DFT results

Within PBEsol, ordered Mg0.5Zn0.5Al2S4 in No. 216 is found to have a cell volume per atom of 18 Å^3/atom.
Within r2SCAN, Mg6SeSTe4 in No. 143 is found to have a cell volume per atom of 30 Å^3/atom.
Within PET-OMAD-S (machine-learned potential), In2Al2NAs3 in R3m is found to have a cell volume per atom of 22 Å^3/atom.
Within MACE-MPA-0 (machine-learned potential), BaHfNi4Al6 in No. 191 (-1% uniaxial strain along [1-100]) is found to have a cell volume per atom of 16 Å^3/atom.
IrNi3Si8 in No. 166 (-1.2% biaxial strain in the (0001) plane) was studied in PBE, where its cell volume per atom equals 14 Å^3/atom.
Mn (manganese) in No. 229 was studied in PBE, where its cell volume per atom equals 11 Å^3/atom. In experiments on Mn (I-43m), the volume is 12.21 Å³/atom (298 K, diffraction).
Within PBE+U, AgCrS2 in R3m is found to have a cell volume per atom of 19 Å^3/atom. Experimentally, it has a volume of 18.11 Å³/atom (diffraction).
Within r2SCAN, anti-La2O3-type Mg3Sb2 is found to have a cell volume per atom of 26 Å^3/atom. As measured, it has a volume of 26.18 Å³/atom (diffraction).